PbBiSe$_{2}$Br (C2/m) / HSE / mean atomic volume 32.5 Å³/atom
lithium calcium phosphide LiCaP (P$\bar{6}$m2) / r²SCAN / mean atomic volume 19.9 Å³/atom
Ag$_{2}$HgSnSe$_{2}$S$_{2}$ (C2) / r2SCAN+rVV10 / mean atomic volume 25.9 Å³/atom
SrCaLa$_{3}$AlO$_{8}$ (Amm2) / HSE / mean atomic volume 14.2 Å³/atom
hafnium titanium antimonide HfTi$_{2}$Sb (P4$_{2}$/mmc) / GGA-PBEsol / mean atomic volume 18.4 Å³/atom
YFe$_{3}$Al$_{9}$ intermetallic (C2/m) / r²SCAN / mean atomic volume 15.1 Å³/atom
Ga2Ti5N3 (R-3m) / r²SCAN / mean atomic volume 12.2 Å³/atom
elpasolite Cs$_{2}$NaScF$_{6}$ (Fm$\bar{3}$m) / r²SCAN / mean atomic volume 17.2 Å³/atom
NaBa3SbO6 (R-3c) / r²SCAN / mean atomic volume 16.6 Å³/atom
manganese cobalt phosphide MnCoP$_{2}$ (Pmn2$_{1}$) / r²SCAN / mean atomic volume 11.7 Å³/atom
Ta$_{5}$Sn intermetallic (Cmmm) / r²SCAN / mean atomic volume 18.4 Å³/atom
titanium copper nitride Ti$_{4}$CuN$_{2}$ (Cmcm) / r²SCAN / mean atomic volume 12.0 Å³/atom
MgAl intermetallic (P4/mmm) / r²SCAN / mean atomic volume 18.8 Å³/atom
Ti2In (P63/mmc), no spin / r²SCAN / mean atomic volume 18.4 Å³/atom
ilmenite CdTiO$_{3}$ (R$\bar{3}$) / r²SCAN / mean atomic volume 11.8 Å³/atom; vs measured: volume 11.85 Å³/atom (diffraction)
iron aluminum germanide Fe$_{4}$AlGe (P3m1) / r²SCAN / mean atomic volume 12.3 Å³/atom
cadmium manganese telluride CdMnTe$_{2}$ (R3m) / r2SCANh / mean atomic volume 33.5 Å³/atom
V$_{6}$NiGa intermetallic (Pm$\bar{3}$) / r²SCAN / mean atomic volume 13.0 Å³/atom
BaSi$_{7}$P$_{10}$ (P1) / r²SCAN / mean atomic volume 20.7 Å³/atom
thallium magnesium fluoride TlMgF$_{3}$ (Pm$\bar{3}$m) / r²SCAN / mean atomic volume 13.6 Å³/atom
Ca$_{2}$H$_{3}$Cl (P$\bar{3}$m1) / r²SCAN / mean atomic volume 14.0 Å³/atom
Ti3MoAl2 (P-3m1) / r²SCAN / mean atomic volume 15.9 Å³/atom
sodium magnesium fluoride Na$_{2}$Mg$_{3}$F$_{8}$ (R$\bar{3}$m) / r²SCAN / mean atomic volume 12.4 Å³/atom
actinium silicide AcSi (Pnma) / r²SCAN / mean atomic volume 28.8 Å³/atom
ZnAlON (Pmn2$_{1}$) / r²SCAN / mean atomic volume 11.0 Å³/atom
vanadium telluride VTe$_{3}$ (Cmcm) / r2SCAN+rVV10 / mean atomic volume 25.2 Å³/atom
iron titanium oxide Fe$_{2}$TiO$_{5}$ (C2/c) / r2SCAN+U / mean atomic volume 10.5 Å³/atom; vs measured: volume 10.43 Å³/atom (diffraction)
Ruddlesden-Popper SrLa$_{2}$Al$_{2}$O$_{7}$ / GGA-PBEsol / mean atomic volume 11.9 Å³/atom
Sn2SeS (Pmc21) / r2SCAN+rVV10 / mean atomic volume 25.9 Å³/atom
ZnMo2O4 (Ima2) / r²SCAN / mean atomic volume 10.9 Å³/atom
Sr2Sn (Pnma) / r²SCAN / mean atomic volume 38.3 Å³/atom; vs measured: volume 37.95 Å³/atom (diffraction)
ZnSeO$_{4}$ (F$\bar{4}$3m) / r²SCAN / mean atomic volume 22.6 Å³/atom